With r2SCAN meta-GGA, we obtain for La<sub>2</sub>Ni<sub>4</sub>CuGe<sub>3</sub> (P-4m2, no. 115) an elastic constant (C11) of 198 GPa, an elastic constant (C12) of 58.7 GPa, an elastic constant (C13) of 103 GPa, an elastic constant (C33) of 161 GPa, an elastic constant (C44) of 46.1 GPa and an elastic constant (C66) of 19.5 GPa. With r2SCAN meta-GGA, we obtain for LaY<sub>5</sub>Al<sub>6</sub> (Immm, no. 71) a colour CIELAB (L*) of 83, a colour CIELAB (a*) of 1, a colour CIELAB (b*) of 0.00 and a colour CIELAB (C*) of 1. Calculations on Pd<sub>4</sub>Au<sub>4</sub>Zn (I4/mmm, no. 139) with r2SCAN meta-GGA yield a formation energy of -0.19 eV/atom. Calculations on MgHf2Zr3N6 (C2/m) with r2SCAN meta-GGA yield a resistivity times mean free path along worst axis of 16.4 ×10⁻¹⁶ Ω m². With r2SCAN meta-GGA, we obtain for FrPaB<sub>2</sub>O<sub>6</sub> (Pmn2<sub>1</sub>, no. 31) a r2SCAN gap without the coupling of 3.60 eV. With r²SCAN+rVV10 shifted to the HSE06 gap, we obtain for C12H18O2S (P-1) a refractive index at 589 nm (at 50° from a) of 1.65, a refractive index at 589 nm (at 38° from b) of 1.69 and a refractive index at 589 nm (at 43° from c) of 1.79. Calculations on BaMgIn<sub>6</sub> (P4/mmm, no. 123) with r2SCAN meta-GGA yield a unscreened plasma energy of free electrons of 4.44 eV, a least unscreened plasma energy over polarisations of 3.20 eV, a lowest plasmon of 10.64 eV, a plasmonic quality −ε1/ε2 at 633 nm of 0.27, a sunlight absorbed by an opaque piece of 31 % and a daylight through a 10 nm film of 19 %. Calculations on SnCl2·2H2O (P21/c) with r²SCAN+rVV10 yield a distance to the next valence band of 0.00 eV. Calculations on tin-119 Mössbauer spectra of Rh<sub>5</sub>GaSn<sub>2</sub> (Pbam, no. 55) with r2SCAN meta-GGA yield an isomer shift against CaSnO3 or SnO2 (Sn) of 1.35 mm/s, a quadrupole splitting (Sn) of -0.70 mm/s, a field gradient Vzz (Sn) of 8.20 ×10²¹ V/m² and a field gradient's asymmetry (Sn) of 0.42. With HSE06 hybrid DFT, we obtain for Li<sub>3</sub>OsCl<sub>8</sub> (C222, no. 21) a calculated least direct gap of 1.48 eV. With r2SCAN meta-GGA, we obtain for ScZr<sub>5</sub> (Amm2, no. 38) an interband ε2 (0.5 eV) of 61, an interband ε2 (0.75 eV) of 61, an interband ε2 (1 eV) of 45, an interband ε2 (1.25 eV) of 35, an interband ε2 (1.5 eV) of 32 and an interband ε2 (2 eV) of 28. With r2SCAN meta-GGA, we obtain for Na<sub>3</sub>ErY<sub>2</sub>S<sub>6</sub> (C2/m, no. 12) an electron density of states mass of 1.4 m_e, an effective density of conduction states at 300 K of 4.3e+19 per cm³, a distance to the next conduction band of 0.41 eV, a hole mass of 1.1 m_e, a hole density of states mass of 2.1 m_e and an effective density of valence states at 300 K of 7.5e+19 per cm³. With r2SCAN meta-GGA, we obtain for Pd6PtAg (Fm-3m) an electrons per atom (filled shells, Pd 4d) of 9.3, a band centre from the Fermi level (filled shells, Pd 4d) of -2.47 eV, an electrons per atom (filled shells, Pt 5d) of 9.0, a band centre from the Fermi level (filled shells, Pt 5d) of -2.90 eV, an electrons per atom (filled shells, Ag 4d) of 9.8 and a band centre from the Fermi level (filled shells, Ag 4d) of -4.09 eV. Calculations on CuMg5Cl12 (C2/m) with r²SCAN+rVV10 yield a site moments (Cu) of 0.60 μB. With r2SCAN meta-GGA, we obtain for Ti<sub>6</sub>MnP<sub>2</sub> (P-62m, no. 189) a shear modulus of 85.9 GPa, a Young's modulus of 215 GPa, a Poisson ratio of 0.25, a density of 4.98 g/cm³, a hydrostatic bulk modulus of 139 GPa and a universal anisotropy index of 0.23. Calculations on cubic Cu<sub>3</sub>B<sub>7</sub>O<sub>13</sub>Br with r2SCAN meta-GGA yield a volume of 8.9 Å³/atom. In experiments on it, the volume is 8.90 Å³/atom (diffraction). Calculations on Hf<sub>5</sub>Cu<sub>3</sub> (P4/mmm, no. 123) with r2SCAN meta-GGA yield a wavelength (dip in reflectance) of 620 nm and a reflectance (dip in reflectance) of 46 %. With HSE06 hybrid DFT, we obtain for TiSn9O20 (C2/m) a calculated band gap of 3.27 eV. With r2SCAN meta-GGA, we obtain for CaZrPd<sub>2</sub> (P4/mmm, no. 123) an electrons per atom (filled shells, Zr 4d) of 3.0, a band centre from the Fermi level (filled shells, Zr 4d) of -2.70 eV, an electrons per atom (filled shells, Pd 4d) of 9.3 and a band centre from the Fermi level (filled shells, Pd 4d) of -3.49 eV. With r2SCAN meta-GGA, we obtain for MgAuSb (F-43m, no. 216) a volume of 22.6 Å³/atom. With r2SCAN meta-GGA, we obtain for Rb<sub>3</sub>TlF<sub>7</sub> (Cm, no. 8) a volume of 20.1 Å³/atom. Calculations on Fe(SeO4)Cl (P4/nmm) with HSE06 hybrid DFT yield a calculated band gap of 3.41 eV. With r2SCAN meta-GGA, we obtain for SrCaLa<sub>2</sub>Rh (P4/mmm, no. 123) a mean Bader basin volume (Sr) of 35.8 Å³, a mean Bader basin volume (Ca) of 19.9 Å³, a mean Bader basin volume (La) of 44.1 Å³ and a mean Bader basin volume (Rh) of 45.7 Å³. Calculations on PbBiPuO<sub>6</sub> (P-31c, no. 163) with r²SCAN+U yield an electrons per atom (filled shells, O 2p) of 4.6 and a band centre from the valence band top (filled shells, O 2p) of -2.35 eV. With r2SCAN meta-GGA, we obtain for ScPtGaSi (C2/m) an interband ε2 (3 eV) of 17 and an interband ε2 (5 eV) of 10. Calculations on ScW<sub>2</sub>Mo<sub>3</sub> (P4/mmm, no. 123) with r2SCAN meta-GGA yield an absorption of a small sphere in water (400 to 700 nm) of 11 μm²/μm³ and an absorption of a small sphere in water (700 to 1350 nm) of 3.2 μm²/μm³. With r²SCAN+rVV10, we obtain for Ca3MgBr2Cl6 (C2/m) an electron mass (along b) of 0.56 m_e, an electron mass (at 2° from [10−1]) of 0.57 m_e and an electron mass (at 25° from the normal to the ab plane) of 0.81 m_e. With r2SCAN meta-GGA, we obtain for Y<sub>3</sub>Pt<sub>7</sub>Ag<sub>2</sub> (R-3m, no. 166) a colour CIELAB (L*) of 82, a colour CIELAB (a*) of -2, a colour CIELAB (b*) of -2 and a colour CIELAB (C*) of 3. Calculations on K4CdO3 (Cc) with r2SCAN meta-GGA yield an electron mass (normal to the bc plane) of 0.45 m_e, an electron mass (along b) of 0.52 m_e and an electron mass (along c) of 0.54 m_e. With r2SCAN meta-GGA, we obtain for NbW<sub>4</sub>Mo<sub>5</sub> (P4/mmm, no. 123) a plasma frequency of 6.69 eV, a rms Fermi velocity of 7.67 ×10⁵ m/s, a resistivity times mean free path of 8.84 ×10⁻¹⁶ Ω m², a lowest plasma frequency of 6.13 eV, a highest plasma frequency of 6.95 eV and a resistivity times mean free path along best axis of 8.33 ×10⁻¹⁶ Ω m². Calculations on Sr4PdPt (P4/mmm) with r2SCAN meta-GGA yield a mean Bader basin volume (Sr) of 24.3 Å³, a mean Bader basin volume (Pd) of 52.1 Å³ and a mean Bader basin volume (Pt) of 53.4 Å³. With r2SCAN meta-GGA, we obtain for Ag<sub>2</sub>TiF<sub>8</sub> (P-3m1, no. 164) a gap slope with pressure of -0.3 meV/GPa, a calculated gap slope with log volume of 0.02 eV, a calculated least direct gap slope with log volume of -0.13 eV, a log moment slope with log volume of 0.38 and a hydrostatic bulk modulus of 81.0 GPa.